According to PET-MAD-S 1.6 (machine-learned potential), VPbS2 [P63/mmc] (-2% biaxial strain in the (11-20) plane) has a volume of 20 Å³ per atom.
According to DFT (PBE), ordered Cd0.4Zn0.6O [R3m, rhombohedral] has a calculated density of 5.930 g/cm³, a mean nearest-neighbour (NN) spacing of 2.028 angstrom, a unit cell dimension a of 3.381 angstrom, a length of lattice vector c of 42.51 angstrom and a mean Cd-site bond distance (CN = 4) of 2.193 angstrom.
According to PET-MAD-S 1.6 (machine-learned potential), In2NSb [P-4m2, tetragonal] has a formation energy per atom of 0.1 eV per atom.
At the PET-OMat-S+D3(BJ) (machine-learned potential) level, HfSSe [P-3m1] shows a G_VRH of 28.57 GPa, a Young's modulus (Voigt–Reuss–Hill average) of 69.59 GPa, a c11 of 125.7 GPa, a c12 of 26.38 GPa, a c13 of 12.49 GPa and a c33 of 52.52 GPa.
According to LAK, HfWO5 [I4mm] has an electron band mass of 0.50 m_e.
According to DFT (PBE), a freestanding sheet of ordered GeS0.5Se0.5 (remark: doubtful) has an electron band mass of 0.16 m_e.
According to PW91, Au5Sb [R32] has a formation energy per atom of 0.1 eV per atom.
At the DFT (PBEsol) level, Fe5Ni [C2/m, monoclinic] shows a shortest Fe–neighbor distance in the first coordination shell of 2.427 angstrom and a longest Fe–neighbour distance in the first coordination sphere of 2.447 angstrom.
According to DFT (PBE), Bi2O2Se [I4/mmm] (at 3 GPa) has a volume strain ε_V of -3.572 %.
According to DFT (PBEsol), a freestanding sheet of ordered Sn0.5Ge0.5Se (remark: doubtful) has an ionization energy of 4.2 eV.
Measurements on unstrained HgSe (F-43m) find a highest zone-centre phonon of 132 cm⁻¹ (far-infrared reflectivity). According to PET-MAD-S 1.6 (machine-learned potential), zincblende HgSe (-2.4% isotropic strain within the (111) plane) (remark: without LO-TO splitting) has an ω_max(Γ) of 126 cm⁻¹.
At the DFT (PBEsol) level, B3NP2 [Imm2] (remark: without LO-TO splitting) shows an ω_max(Γ) of 973 cm⁻¹.
According to DFT (PBEsol), PbCdSSe [P4/mmm, tetragonal] has a formation energy per atom of -0.5 eV per atom.
Measurements on unstrained YNbO4 (β-fergusonite, C2/c) find a density of 5.57 g/cm³ (calculated from cell). According to DFT (PBEsol), YNbO4 [I-4m2] (+1.2% biaxial strain in the (100) plane) has a length of lattice vector c of 11.07 angstrom, a calculated density of 4.609 g/cm³, a mean nearest-neighbour (NN) spacing of 2.013 angstrom, a shortest Y–neighbor distance in the first coordination shell of 2.148 angstrom, a longest Y–neighbour distance in the first coordination sphere of 2.162 angstrom and a strain component in the direction normal to (100) of -0.818 %.
In experiments on HgTe (F-43m), the shear modulus is 14.7 GPa and the Young's modulus is 39.4 GPa (290 K, Hill average from single-crystal stiffnesses). According to DFT (r2SCAN), wurtzite HgTe [P6_3mc, hexagonal] has a G_VRH of 13.34 GPa, a Young's modulus (Voigt–Reuss–Hill average) of 35.99 GPa, a c11 of 58.58 GPa, a c12 of 33.84 GPa, a c13 of 25.34 GPa and a c33 of 70.97 GPa.
At the PBE+D3(BJ) level, CaAgAs [P-62m] (-1.6% biaxial strain in the (0001) plane) shows an E(ε) − E(0) of 4.546 meV/atom and an average in-plane normal stress (+ tensile, − compressive) of -2.223 GPa.